Relaxed structures from a DFT study of Pd on Bi's site in Bi2Te3 (R-3m)

They can include metastable forms and reference structures, such as a clean host or a free molecule. Learned potentials proposed many of the starting structures, and made any amorphous part.

A periodic cell (Bi37PdTe57, atomic moments summing to 0.7 μB), relaxed in r2SCAN+rVV10:
95
Lattice="-4.3949 10.1496 -10.4599 -15.3822 3.8061 0 -4.3949 12.687 10.4599" pbc="T T T"
Bi -17.607 12.681 -8.435
Bi -13.208 12.687 -8.441
Bi -8.813 12.68 -8.445
Te -4.409 7.597 -6.744
Te -15.39 11.41 -6.746
Te -10.994 11.407 -6.75
Te -6.605 11.413 -6.74
Te -17.596 15.224 -6.739
Te -13.195 15.223 -6.743
Te -8.787 15.23 -6.74
Te -17.587 10.154 -3.753
Te -13.145 17.793 -3.809
Te -10.976 6.364 -3.732
Te -6.585 6.363 -3.723
Te -13.168 10.159 -3.739
Te -8.779 10.167 -3.722
Te -4.406 10.171 -3.742
Te -15.373 13.961 -3.735
Te -10.956 13.965 -3.716
Te -6.602 13.985 -3.74
Te -17.591 17.773 -3.736
Te -8.77 17.801 -3.742
Bi -15.362 8.886 -2.06
Bi -17.564 12.69 -2.066
Bi -8.793 12.721 -2.061
Bi -13.169 20.302 -2.072
Bi -13.165 5.085 -2.047
Bi -8.775 5.092 -2.024
Bi -4.378 5.105 -2.027
Bi -10.966 8.893 -2.022
Bi -6.575 8.904 -2.023
Bi -13.174 12.68 -2.008
Bi -19.783 16.52 -2.049
Bi -15.428 16.473 -2.008
Bi -6.588 16.524 -2.029
Bi -10.981 16.551 -2.041
Bi -17.573 20.323 -2.049
Bi -8.778 20.333 -2.045
Te -15.391 3.832 0.001
Te -10.99 3.814 -0.002
Te -6.592 3.821 -0.01
Te -2.204 3.833 -0.007
Te -13.193 7.613 -0.016
Te -8.79 7.62 0
Te -15.385 11.41 -0.047
Te -10.976 11.426 -0.009
Te -17.615 15.212 -0.037
Te -13.177 15.229 -0.021
Te -8.793 15.212 0
Te -19.787 19.042 -0.023
Te -15.388 19.045 -0.028
Te -10.986 19.035 -0.007
Te -21.987 22.844 -0.006
Te -17.587 22.837 -0.012
Te -13.196 22.836 -0.002
Te -4.407 7.874 0.143
Te -6.37 11.284 0.166
Pd -4.429 10.14 1.721
Bi -11.013 6.345 2.023
Bi -15.414 6.365 2.036
Bi -6.612 6.367 2.044
Bi -13.213 10.149 2.012
Bi -8.788 10.131 2.047
Bi -17.643 10.183 1.999
Bi -11.025 13.942 2.032
Bi -6.609 13.902 1.997
Bi -15.437 13.96 1.978
Bi -17.616 17.731 1.978
Bi -8.806 17.735 2.025
Bi -13.216 17.752 2.011
Bi -19.813 21.547 2.029
Bi -15.418 21.546 2.026
Bi -11.013 21.564 2.02
Te -17.938 12.9 3.371
Te -19.781 16.087 3.372
Te -6.438 8.964 3.578
Te -15.409 8.929 3.714
Te -11.006 8.881 3.718
Te -13.234 12.677 3.71
Te -8.793 12.684 3.727
Te -15.406 16.475 3.69
Te -11.013 16.49 3.718
Te -6.589 16.458 3.729
Te -17.609 20.258 3.714
Te -13.197 20.281 3.714
Te -15.405 11.453 6.726
Te -10.986 11.451 6.718
Te -6.587 11.474 6.713
Te -17.578 15.236 6.718
Te -13.182 15.243 6.734
Te -19.783 19.008 6.707
Te -8.798 15.301 6.764
Bi -15.374 13.979 8.427
Bi -6.575 13.979 8.445
Bi -10.99 13.974 8.456

A periodic cell (Bi37PdTe57, charge -1), relaxed in r2SCAN+rVV10:
95
Lattice="-4.3949 10.1496 -10.4599 -15.3822 3.8061 0 -4.3949 12.687 10.4599" pbc="T T T"
Bi -17.584 12.686 -8.416
Bi -13.183 12.697 -8.419
Bi -8.8 12.705 -8.431
Te -4.401 7.606 -6.714
Te -15.382 11.414 -6.706
Te -10.985 11.417 -6.713
Te -6.599 11.434 -6.708
Te -17.591 15.232 -6.701
Te -13.2 15.22 -6.68
Te -8.777 15.26 -6.699
Te -10.969 6.351 -3.758
Te -13.165 10.147 -3.768
Te -17.58 10.157 -3.76
Te -4.398 10.154 -3.766
Te -15.362 13.948 -3.765
Te -10.94 13.95 -3.752
Te -6.583 13.964 -3.762
Te -17.581 17.766 -3.776
Te -13.139 17.791 -3.803
Te -8.768 17.794 -3.788
Te -6.58 6.36 -3.736
Te -8.776 10.161 -3.748
Bi -13.168 5.081 -2.051
Bi -15.367 8.881 -2.065
Bi -8.779 12.709 -2.053
Bi -11.004 16.542 -2.068
Bi -6.604 16.516 -2.056
Bi -17.58 20.311 -2.077
Bi -13.186 20.28 -2.086
Bi -8.789 20.319 -2.066
Bi -8.778 5.089 -2.02
Bi -4.383 5.105 -2.024
Bi -10.969 8.893 -2.025
Bi -6.573 8.903 -2.015
Bi -17.567 12.706 -2.043
Bi -13.164 12.68 -2.026
Bi -19.765 16.497 -2.037
Bi -15.418 16.471 -2.02
Te -17.533 15.255 -0.099
Te -15.378 3.827 0.005
Te -10.986 3.815 0.008
Te -6.589 3.833 0.004
Te -2.195 3.833 -0.002
Te -13.184 7.618 -0.005
Te -8.787 7.62 0.011
Te -15.375 11.416 -0.04
Te -10.967 11.423 -0.008
Te -13.161 15.238 -0.03
Te -8.79 15.217 -0.007
Te -19.78 19.044 -0.028
Te -15.374 19.049 -0.035
Te -10.973 19.04 -0.011
Te -21.977 22.846 -0.005
Te -17.582 22.838 -0.012
Te -13.189 22.845 0.009
Te -4.403 7.9 0.167
Te -6.355 11.283 0.176
Pd -4.424 10.146 1.741
Bi -17.627 10.211 2.012
Bi -13.187 10.163 2.04
Bi -11.005 13.941 2.032
Bi -6.588 13.896 2.003
Bi -15.448 13.977 1.98
Bi -17.616 17.706 1.974
Bi -8.785 17.737 2.031
Bi -13.198 17.758 2.018
Bi -19.793 21.547 2.041
Bi -15.405 21.547 2.03
Bi -10.994 21.576 2.033
Bi -15.391 6.379 2.051
Bi -10.99 6.357 2.058
Bi -6.605 6.443 2.133
Bi -8.73 10.104 2.127
Te -17.942 12.92 3.384
Te -19.774 16.078 3.383
Te -13.24 12.706 3.736
Te -15.402 16.492 3.719
Te -10.998 16.493 3.743
Te -17.606 20.249 3.738
Te -13.193 20.298 3.745
Te -15.401 8.938 3.755
Te -11.013 8.89 3.778
Te -6.604 8.894 3.781
Te -8.783 12.698 3.761
Te -6.578 16.462 3.755
Te -15.407 11.449 6.674
Te -10.98 11.451 6.689
Te -6.573 11.457 6.682
Te -17.57 15.238 6.685
Te -13.175 15.241 6.711
Te -8.785 15.287 6.742
Te -19.77 19.002 6.685
Bi -15.385 13.974 8.411
Bi -6.577 13.961 8.436
Bi -10.993 13.986 8.463

A periodic cell (Bi37PdTe57, charge +1), relaxed in r2SCAN+rVV10:
95
Lattice="-4.3949 10.1496 -10.4599 -15.3822 3.8061 0 -4.3949 12.687 10.4599" pbc="T T T"
Bi -17.587 12.682 -8.417
Bi -13.195 12.694 -8.417
Bi -8.798 12.681 -8.413
Te -4.403 7.607 -6.704
Te -15.386 11.415 -6.703
Te -10.998 11.411 -6.705
Te -6.598 11.421 -6.699
Te -17.581 15.227 -6.701
Te -8.791 15.231 -6.715
Te -13.17 15.252 -6.696
Te -10.988 6.337 -3.768
Te -6.592 6.341 -3.762
Te -17.578 10.143 -3.775
Te -13.178 10.142 -3.772
Te -8.79 10.149 -3.766
Te -4.394 10.148 -3.782
Te -10.96 13.945 -3.75
Te -15.363 13.954 -3.774
Te -6.596 13.957 -3.766
Te -17.574 17.762 -3.776
Te -13.172 17.762 -3.754
Te -8.809 17.768 -3.763
Bi -13.184 5.066 -2.05
Bi -4.393 5.067 -2.065
Bi -15.371 8.864 -2.064
Bi -6.596 8.88 -2.063
Bi -17.572 12.683 -2.076
Bi -8.8 12.693 -2.071
Bi -19.78 16.5 -2.069
Bi -15.364 16.505 -2.083
Bi -17.599 20.314 -2.058
Bi -8.799 5.074 -2.043
Bi -10.988 8.87 -2.044
Bi -13.187 12.667 -2.029
Bi -10.968 16.504 -2.013
Bi -6.604 16.506 -2.039
Bi -13.185 20.323 -2.029
Bi -8.791 20.304 -2.043
Te -0.009 0.007 0.005
Te -10.989 3.808 0.003
Te -6.587 3.823 -0.003
Te -2.204 3.813 -0.008
Te -13.187 7.609 -0.008
Te -8.788 7.615 -0.008
Te -15.378 11.4 -0.03
Te -10.969 11.414 0
Te -13.207 15.221 -0.009
Te -8.801 15.2 0.009
Te -19.789 19.034 -0.023
Te -15.411 19.017 -0.021
Te -10.998 19.022 0.007
Te -21.989 22.831 0
Te -17.593 22.838 -0.005
Te -13.205 22.831 0.007
Te -4.391 7.839 0.115
Te -6.39 11.3 0.129
Te -17.768 15.113 0.109
Pd -4.399 10.146 1.698
Bi -10.99 6.346 2.042
Bi -6.576 6.348 2.005
Bi -15.392 6.352 2.048
Bi -17.607 10.15 2.005
Bi -13.19 10.144 2.046
Bi -8.779 10.156 2.016
Bi -6.605 13.927 2.012
Bi -15.409 13.964 2.007
Bi -17.59 17.737 2.006
Bi -13.198 17.76 2.049
Bi -19.794 21.553 2.042
Bi -15.409 21.551 2.05
Bi -10.999 21.567 2.047
Bi -11.019 13.947 2.059
Bi -8.794 17.746 2.051
Te -6.253 9.076 3.417
Te -17.925 12.877 3.407
Te -19.786 16.092 3.41
Te -15.407 16.482 3.744
Te -15.4 8.911 3.76
Te -10.969 8.879 3.767
Te -13.236 12.679 3.766
Te -8.796 12.687 3.752
Te -11.006 16.493 3.766
Te -6.585 16.463 3.762
Te -17.615 20.266 3.762
Te -13.201 20.297 3.762
Te -15.427 11.439 6.676
Te -10.988 11.428 6.693
Te -6.601 11.416 6.697
Te -17.596 15.217 6.688
Te -13.196 15.221 6.699
Te -8.798 15.249 6.721
Te -19.785 18.979 6.678
Bi -6.586 13.944 8.433
Bi -15.398 13.965 8.417
Bi -11.012 13.952 8.431

A periodic cell (Bi37PdTe57, charge -3), relaxed in r2SCAN+rVV10:
95
Lattice="-4.3949 10.1496 -10.4599 -15.3822 3.8061 0 -4.3949 12.687 10.4599" pbc="T T T"
Te -19.778 13.962 -10.452
Bi -17.594 12.686 -8.424
Bi -13.194 12.714 -8.412
Bi -8.812 12.717 -8.426
Te -4.402 7.606 -6.701
Te -15.393 11.424 -6.7
Te -10.995 11.44 -6.703
Te -6.612 11.441 -6.708
Te -17.598 15.238 -6.708
Te -13.202 15.247 -6.705
Te -8.817 15.26 -6.69
Te -10.987 6.357 -3.757
Te -17.592 10.121 -3.778
Te -13.192 10.172 -3.756
Te -8.789 10.166 -3.751
Te -4.411 10.157 -3.777
Te -15.385 13.966 -3.761
Te -6.627 13.98 -3.772
Te -17.582 17.772 -3.751
Te -13.167 17.778 -3.766
Te -6.587 6.354 -3.746
Te -10.992 13.959 -3.742
Te -8.796 17.76 -3.743
Bi -13.198 5.091 -2.045
Bi -8.777 5.09 -2.037
Bi -15.4 8.906 -2.035
Bi -10.985 8.911 -2.038
Bi -6.573 8.91 -2.013
Bi -17.579 12.69 -2.043
Bi -13.157 12.705 -2.03
Bi -11.013 16.449 -2.017
Bi -19.792 16.499 -2.03
Bi -15.355 16.506 -2.044
Bi -6.6 16.48 -2.029
Bi -17.574 20.293 -2.021
Bi -13.219 20.265 -2.011
Bi -8.809 20.292 -2.047
Bi -4.39 5.201 -1.94
Bi -8.699 12.653 -1.949
Te -17.61 15.211 -0.183
Te -10.995 3.807 0
Te -6.609 3.809 -0.008
Te -2.204 3.818 0.002
Te -13.198 7.621 -0.01
Te -8.805 7.618 -0.013
Te -4.404 7.667 -0.016
Te -15.416 11.444 0.006
Te -11 11.426 -0.01
Te -6.567 11.406 -0.022
Te -13.195 15.231 0.009
Te -8.786 15.232 0
Te -19.776 19.008 0.023
Te -15.384 19.022 0.022
Te -10.978 19.034 0.025
Te -21.97 22.84 0.007
Te -17.585 22.834 0.021
Te -13.179 22.85 0.012
Bi -15.401 6.37 2.037
Bi -10.993 6.36 2.043
Bi -11.006 13.928 2.049
Bi -13.212 17.738 2.038
Bi -8.785 17.732 2.044
Bi -11.004 21.562 2.036
Bi -6.587 6.482 2.105
Bi -8.686 10.108 2.115
Bi -13.189 10.187 2.055
Bi -17.621 10.251 2.077
Bi -6.542 13.874 2.091
Bi -19.757 21.542 2.066
Bi -15.422 21.543 2.062
Bi -15.62 13.946 2.15
Bi -17.714 17.548 2.156
Pd -18.426 14.747 2.279
Te -15.407 8.911 3.748
Te -6.52 8.936 3.712
Te -11.001 8.888 3.75
Te -17.694 12.683 3.842
Te -13.165 12.689 3.768
Te -8.787 12.667 3.776
Te -19.853 16.395 3.845
Te -15.363 16.499 3.821
Te -10.985 16.479 3.761
Te -6.591 16.459 3.76
Te -17.576 20.318 3.783
Te -13.191 20.297 3.765
Te -15.368 11.413 6.713
Te -10.985 11.406 6.727
Te -6.606 11.408 6.72
Te -17.576 15.22 6.699
Te -13.172 15.22 6.71
Te -8.797 15.24 6.723
Te -19.776 19.045 6.702
Bi -15.38 13.948 8.421
Bi -10.955 13.992 8.435
Bi -6.621 13.981 8.414

A periodic cell (Bi37PdTe57, charge -2, atomic moments summing to 0.7 μB), relaxed in r2SCAN+rVV10:
95
Lattice="-4.3949 10.1496 -10.4599 -15.3822 3.8061 0 -4.3949 12.687 10.4599" pbc="T T T"
Te -19.778 13.969 -10.446
Bi -17.595 12.687 -8.415
Bi -13.19 12.699 -8.406
Bi -8.797 12.701 -8.422
Te -4.406 7.61 -6.702
Te -15.39 11.42 -6.695
Te -10.989 11.421 -6.702
Te -6.603 11.428 -6.699
Te -17.593 15.229 -6.69
Te -13.192 15.224 -6.667
Te -8.787 15.254 -6.681
Te -13.171 10.151 -3.753
Te -13.178 17.758 -3.763
Te -8.786 17.781 -3.775
Te -10.976 6.353 -3.748
Te -6.576 6.357 -3.723
Te -17.585 10.159 -3.734
Te -8.772 10.164 -3.72
Te -4.391 10.15 -3.743
Te -10.923 13.932 -3.712
Te -6.591 13.95 -3.73
Te -15.38 13.952 -3.735
Te -17.585 17.754 -3.742
Bi -11.015 16.491 -2.058
Bi -17.584 20.309 -2.062
Bi -13.197 20.251 -2.07
Bi -8.811 20.31 -2.063
Bi -13.184 5.077 -2.045
Bi -8.776 5.089 -2.019
Bi -15.371 8.881 -2.044
Bi -10.967 8.894 -2.019
Bi -6.564 8.899 -1.992
Bi -17.571 12.695 -2.002
Bi -13.143 12.695 -2.028
Bi -19.775 16.488 -2.004
Bi -6.614 16.506 -2.047
Bi -4.385 5.197 -1.928
Bi -8.686 12.643 -1.918
Bi -15.471 16.436 -1.948
Te -10.991 3.812 0.012
Te -6.597 3.818 0.01
Te -2.196 3.82 0.01
Te -13.186 7.614 0.011
Te -8.794 7.614 0.017
Te -15.374 11.408 -0.007
Te -10.982 11.419 0.01
Te -17.615 15.204 -0.001
Te -13.168 15.231 -0.004
Te -8.788 15.227 0.013
Te -19.783 19.044 -0.004
Te -15.381 19.047 -0.013
Te -10.978 19.04 0.007
Te -21.978 22.845 0.005
Te -17.584 22.84 0.003
Te -13.189 22.847 0.017
Te -6.425 11.316 0.137
Te -4.405 7.841 0.153
Pd -4.482 10.108 1.932
Bi -15.457 13.942 2.043
Bi -10.997 13.939 2.049
Bi -17.644 17.702 2.034
Bi -8.79 17.738 2.044
Bi -13.213 17.753 2.028
Bi -19.794 21.558 2.046
Bi -15.414 21.551 2.04
Bi -11.004 21.563 2.032
Bi -10.984 6.346 2.071
Bi -15.396 6.369 2.057
Bi -6.596 6.422 2.122
Bi -13.187 10.148 2.066
Bi -8.739 10.113 2.122
Bi -17.612 10.226 2.057
Bi -6.565 13.898 2.052
Te -17.852 12.862 3.496
Te -19.778 16.166 3.488
Te -6.526 8.932 3.697
Te -15.404 16.487 3.749
Te -15.397 8.916 3.777
Te -10.996 8.879 3.793
Te -13.215 12.693 3.763
Te -8.781 12.689 3.783
Te -10.999 16.493 3.758
Te -6.585 16.475 3.77
Te -17.605 20.271 3.758
Te -13.198 20.298 3.757
Te -15.409 11.441 6.686
Te -10.981 11.436 6.702
Te -6.588 11.438 6.694
Te -17.577 15.233 6.692
Te -13.175 15.235 6.715
Te -19.776 19.009 6.692
Te -8.785 15.304 6.763
Bi -15.388 13.966 8.415
Bi -10.968 13.993 8.449
Bi -6.603 13.977 8.432

A periodic cell (Bi37PdTe57, atomic moments summing to 0.7 μB), relaxed in r2SCAN+rVV10:
95
Lattice="-4.3949 10.1496 -10.4599 -15.3822 3.8061 0 -4.3949 12.687 10.4599" pbc="T T T"
Bi -17.592 12.689 -8.417
Bi -13.195 12.698 -8.422
Bi -8.805 12.687 -8.432
Te -4.407 7.61 -6.71
Te -15.388 11.417 -6.708
Te -10.996 11.414 -6.714
Te -6.606 11.429 -6.707
Te -17.593 15.235 -6.703
Te -13.19 15.242 -6.691
Te -8.793 15.244 -6.711
Te -10.981 6.346 -3.768
Te -13.177 10.147 -3.776
Te -17.584 10.151 -3.776
Te -8.787 10.159 -3.757
Te -4.403 10.155 -3.779
Te -15.373 13.954 -3.77
Te -10.956 13.951 -3.757
Te -6.598 13.969 -3.77
Te -17.586 17.765 -3.778
Te -13.147 17.782 -3.797
Te -8.783 17.788 -3.779
Te -6.589 6.358 -3.749
Bi -13.177 5.078 -2.055
Bi -15.374 8.875 -2.072
Bi -17.576 12.695 -2.067
Bi -8.801 12.711 -2.068
Bi -19.781 16.505 -2.06
Bi -10.989 16.536 -2.058
Bi -17.589 20.315 -2.072
Bi -13.18 20.297 -2.083
Bi -8.787 20.319 -2.057
Bi -8.79 5.083 -2.036
Bi -4.391 5.087 -2.049
Bi -10.985 8.884 -2.039
Bi -6.588 8.898 -2.038
Bi -13.184 12.675 -2.027
Bi -15.429 16.473 -2.03
Bi -6.604 16.518 -2.049
Te -15.388 3.826 0.003
Te -10.99 3.814 0.004
Te -6.592 3.826 -0.006
Te -2.204 3.83 -0.007
Te -13.193 7.618 -0.009
Te -8.793 7.62 -0.003
Te -15.382 11.409 -0.041
Te -10.977 11.423 -0.009
Te -17.615 15.212 -0.042
Te -13.185 15.234 -0.027
Te -8.797 15.212 -0.002
Te -19.786 19.042 -0.028
Te -15.391 19.037 -0.036
Te -10.987 19.034 -0.009
Te -21.983 22.844 -0.004
Te -17.589 22.842 -0.013
Te -13.198 22.838 0.003
Te -4.402 7.88 0.151
Te -6.367 11.291 0.165
Pd -4.428 10.143 1.745
Bi -15.401 6.371 2.049
Bi -11 6.354 2.044
Bi -17.63 10.187 2.012
Bi -13.198 10.158 2.04
Bi -11.016 13.95 2.04
Bi -6.599 13.915 2.002
Bi -15.436 13.975 1.981
Bi -17.606 17.724 1.978
Bi -8.793 17.745 2.036
Bi -13.2 17.763 2.025
Bi -15.41 21.549 2.034
Bi -19.799 21.551 2.041
Bi -11.001 21.573 2.035
Bi -6.599 6.385 2.057
Bi -8.772 10.139 2.06
Te -17.929 12.901 3.404
Te -19.779 16.101 3.401
Te -6.421 8.996 3.576
Te -13.245 12.7 3.742
Te -15.407 16.49 3.72
Te -11.004 16.497 3.749
Te -17.612 20.256 3.744
Te -13.2 20.3 3.749
Te -15.408 8.93 3.757
Te -10.993 8.887 3.769
Te -8.794 12.697 3.752
Te -6.585 16.468 3.757
Te -15.418 11.449 6.673
Te -10.987 11.441 6.682
Te -6.583 11.449 6.686
Te -17.583 15.233 6.683
Te -13.186 15.234 6.701
Te -8.794 15.272 6.728
Te -19.779 18.994 6.678
Bi -15.39 13.973 8.409
Bi -11.003 13.968 8.444
Bi -6.581 13.96 8.435

A periodic cell (Bi19PdTe30, charge -1), relaxed in r2SCAN+rVV10:
50
Lattice="-10.9873 3.8061 0 -2.1975 6.3435 -10.4599 -2.1975 -8.8809 -10.4599" pbc="T T T"
Bi -13.202 -0.035 -18.853
Bi -8.759 -0.001 -18.928
Te -10.999 -1.285 -17.124
Te -6.633 -1.317 -17.126
Te -13.147 2.48 -17.14
Te -8.8 -2.509 -14.267
Te -4.402 -2.503 -14.304
Te -11.034 1.319 -14.252
Te -6.601 1.307 -14.273
Te -13.172 5.114 -14.27
Te -13.207 -2.526 -14.247
Te -8.856 5.013 -14.204
Bi -13.177 0.017 -12.55
Bi -11.003 -3.805 -12.504
Bi -6.598 -3.796 -12.539
Bi -8.76 -0.026 -12.455
Bi -4.408 0.008 -12.549
Bi -11.054 3.784 -12.512
Bi -6.66 3.764 -12.455
Bi -13.202 7.628 -12.486
Te -6.623 -1.284 -10.576
Te -8.805 -5.11 -10.499
Te -11.027 -1.27 -10.488
Te -4.402 2.499 -10.455
Te -6.62 6.304 -10.452
Te -2.226 6.33 -10.468
Te -8.847 2.516 -10.433
Te -11.002 6.324 -10.439
Te -4.416 -4.833 -10.298
Te -2.458 -1.434 -10.25
Pd -4.442 -2.563 -8.752
Bi -8.741 -2.557 -8.472
Bi -6.614 1.182 -8.445
Bi -2.23 1.172 -8.424
Bi -8.805 5.026 -8.373
Bi -4.394 5.037 -8.394
Bi -2.181 -6.298 -8.32
Bi -11.087 1.183 -8.321
Te -6.244 -3.643 -7.098
Te -4.425 -0.478 -7.03
Te -8.795 -0.098 -6.669
Te -6.601 3.693 -6.659
Te -2.239 3.727 -6.651
Te -2.194 -3.902 -6.584
Te -11.034 3.728 -6.632
Te -2.238 -1.228 -3.775
Te -4.4 2.493 -3.834
Te -8.785 2.55 -3.791
Bi -2.227 1.251 -2.056
Bi -6.614 1.251 -2.032

A periodic cell (Bi19PdTe30, charge -1), relaxed in r2SCAN+rVV10:
50
Lattice="-10.9873 3.8061 0 -2.1975 6.3435 -10.4599 -2.1975 -8.8809 -10.4599" pbc="T T T"
Bi -8.775 0.015 -18.891
Bi -13.19 0.03 -18.845
Te -10.98 -1.26 -17.118
Te -6.6 -1.279 -17.139
Te -13.208 2.552 -17.143
Te -13.146 -2.494 -14.278
Te -8.76 -2.492 -14.264
Te -4.355 -2.474 -14.251
Te -6.565 1.298 -14.26
Te -10.915 1.316 -14.205
Te -13.17 5.089 -14.202
Te -8.808 5.071 -14.231
Bi -8.788 0.03 -12.559
Bi -10.985 -3.802 -12.515
Bi -6.578 -3.813 -12.52
Bi -13.165 -0.004 -12.513
Bi -4.396 0.007 -12.452
Bi -6.586 3.832 -12.512
Bi -13.231 7.626 -12.507
Bi -11.012 3.829 -12.377
Te -8.784 -5.067 -10.48
Te -4.401 -5.042 -10.496
Te -10.961 -1.27 -10.485
Te -6.587 6.324 -10.46
Te -8.772 2.539 -10.421
Te -4.407 2.53 -10.423
Te -10.994 6.35 -10.425
Te -2.372 -1.341 -10.298
Te -6.31 -1.417 -10.224
Pd -4.403 -2.5 -8.615
Bi -2.227 -6.308 -8.475
Bi -8.721 -2.534 -8.406
Bi -11.049 1.274 -8.431
Bi -8.792 5.058 -8.393
Bi -4.403 5.059 -8.375
Bi -6.57 1.217 -8.313
Bi -2.254 1.245 -8.33
Te -6.304 -3.7 -6.976
Te -2.587 -3.622 -7.018
Te -4.401 -0.169 -6.742
Te -8.843 -0.063 -6.626
Te -11.013 3.753 -6.642
Te -6.608 3.78 -6.616
Te -2.209 3.8 -6.629
Te -2.192 -1.274 -3.814
Te -8.776 2.553 -3.782
Te -4.383 2.555 -3.811
Bi -6.6 1.258 -2.024
Bi -2.181 1.363 -2.026
Te -0.006 0.003 -0.007

A periodic cell (Bi19PdTe30, charge -3), relaxed in r2SCAN+rVV10:
50
Lattice="-10.9873 3.8061 0 -2.1975 6.3435 -10.4599 -2.1975 -8.8809 -10.4599" pbc="T T T"
Bi -13.222 -0.051 -18.849
Bi -8.797 0.064 -18.823
Te -11.045 -1.359 -17.124
Te -6.638 -1.292 -17.085
Te -13.218 2.463 -17.133
Te -4.384 -2.577 -14.29
Te -6.622 1.285 -14.285
Te -13.203 -2.563 -14.239
Te -8.802 -2.514 -14.222
Te -11.018 1.266 -14.234
Te -13.159 5.048 -14.203
Te -8.807 5.073 -14.225
Bi -4.433 -0.08 -12.56
Bi -6.573 -3.869 -12.505
Bi -11.023 -3.826 -12.484
Bi -13.16 -0.031 -12.481
Bi -8.756 -0.031 -12.454
Bi -6.651 3.789 -12.484
Bi -13.236 7.582 -12.494
Bi -11.051 3.714 -12.393
Te -8.814 -5.106 -10.451
Te -4.438 -5.075 -10.46
Te -6.635 -1.387 -10.518
Te -11.007 -1.307 -10.466
Te -2.23 6.293 -10.456
Te -13.157 2.424 -10.448
Te -8.809 2.485 -10.405
Te -4.435 2.574 -10.425
Te -11.003 6.3 -10.419
Te -6.628 6.274 -10.432
Pd -4.421 -0.033 -9.553
Bi -8.842 4.997 -8.37
Bi -2.209 -6.279 -8.328
Bi -8.713 -2.636 -8.337
Bi -11.086 1.141 -8.289
Bi -4.423 5.07 -8.346
Bi -6.601 1.239 -8.191
Bi -2.255 1.206 -8.212
Te -6.581 -3.871 -6.709
Te -2.285 -3.877 -6.656
Te -4.439 -0.205 -6.703
Te -8.832 -0.156 -6.577
Te -10.999 3.638 -6.556
Te -2.248 3.827 -6.571
Te -6.634 3.821 -6.537
Te -2.225 -1.293 -3.771
Te -8.78 2.526 -3.764
Te -4.397 2.475 -3.812
Bi -6.616 1.202 -2.013
Bi -2.231 1.326 -1.964

A periodic cell (Bi19PdTe30, charge -3), relaxed in r2SCAN+rVV10 with forces of up to 0.11 eV/Å left:
50
Lattice="-10.9873 3.8061 0 -2.1975 6.3435 -10.4599 -2.1975 -8.8809 -10.4599" pbc="T T T"
Bi -13.215 -0.041 -18.879
Bi -8.779 0.076 -18.84
Te -11.035 -1.347 -17.156
Te -13.19 2.474 -17.17
Te -6.612 -1.286 -17.133
Te -13.187 -2.53 -14.283
Te -8.772 -2.495 -14.275
Te -4.36 -2.494 -14.274
Te -6.545 1.303 -14.285
Te -8.776 5.107 -14.258
Te -10.983 1.289 -14.25
Te -13.144 5.078 -14.209
Bi -10.993 -3.802 -12.539
Bi -6.551 -3.807 -12.506
Bi -13.155 -0.017 -12.518
Bi -8.753 0.02 -12.532
Bi -4.382 -0.024 -12.477
Bi -6.592 3.827 -12.5
Bi -13.213 7.623 -12.506
Bi -10.994 3.8 -12.435
Te -8.795 -5.076 -10.492
Te -4.411 -5.035 -10.481
Te -10.969 -1.286 -10.501
Te -6.594 -1.331 -10.511
Te -13.154 2.482 -10.497
Te -4.393 2.562 -10.463
Te -11.004 6.324 -10.477
Te -6.623 6.314 -10.48
Te -8.76 2.501 -10.449
Pd -4.388 -0.828 -8.994
Bi -2.181 -6.264 -8.364
Bi -8.682 -2.623 -8.376
Bi -11.046 1.139 -8.353
Bi -8.832 5.003 -8.418
Bi -4.405 5.067 -8.404
Bi -6.478 1.128 -8.3
Bi -2.351 1.081 -8.299
Te -6.547 -3.859 -6.733
Te -2.242 -3.859 -6.702
Te -6.623 3.789 -6.653
Te -2.226 3.825 -6.662
Te -8.774 -0.113 -6.639
Te -11.03 3.667 -6.64
Te -4.429 -0.128 -6.461
Te -2.194 -1.246 -3.804
Te -8.768 2.563 -3.814
Te -4.375 2.573 -3.814
Bi -6.602 1.251 -2.044
Bi -2.211 1.368 -1.989
Te -0.009 -0.01 -0.035

A periodic cell (Bi19PdTe30, charge -3), relaxed in r2SCAN+rVV10:
50
Lattice="-10.9873 3.8061 0 -2.1975 6.3435 -10.4599 -2.1975 -8.8809 -10.4599" pbc="T T T"
Bi -13.219 0 -18.912
Bi -8.8 0.102 -18.871
Te -11.041 -1.289 -17.171
Te -13.215 2.529 -17.188
Te -6.641 -1.254 -17.145
Te -13.199 -2.46 -14.279
Te -8.788 -2.455 -14.278
Te -4.391 -2.449 -14.276
Te -11.003 1.327 -14.251
Te -6.573 1.342 -14.287
Te -13.16 5.132 -14.239
Bi -13.251 7.674 -12.552
Bi -11.009 -3.74 -12.542
Bi -6.576 -3.74 -12.491
Bi -8.726 0.027 -12.488
Bi -4.4 0.036 -12.504
Bi -13.175 0.054 -12.51
Bi -6.631 3.883 -12.534
Bi -11.06 3.781 -12.417
Te -8.816 -5.032 -10.5
Te -4.43 -4.949 -10.463
Te -11.007 -1.239 -10.51
Te -6.583 -1.24 -10.514
Te -2.228 -1.24 -10.473
Te -8.806 2.559 -10.472
Te -4.417 2.572 -10.471
Te -11.02 6.386 -10.485
Te -6.639 6.361 -10.498
Bi -8.854 5.068 -8.451
Bi -2.202 -6.256 -8.393
Bi -8.722 -2.568 -8.418
Bi -11.062 1.226 -8.37
Bi -6.561 1.233 -8.363
Bi -2.316 1.203 -8.384
Bi -4.424 5.111 -8.439
Pd -4.382 -2.607 -7.373
Te -6.589 -3.819 -6.723
Te -2.234 -3.841 -6.664
Te -4.442 -0.12 -6.71
Te -8.806 -0.045 -6.67
Te -11.061 3.76 -6.66
Te -6.644 3.804 -6.691
Te -2.249 3.805 -6.703
Te -6.604 -1.2 -3.806
Te -2.232 -1.164 -3.814
Te -8.807 2.612 -3.832
Te -4.399 2.616 -3.818
Bi -6.636 1.285 -2.084
Bi -2.231 1.446 -1.988
Te -0.028 0.03 -0.047
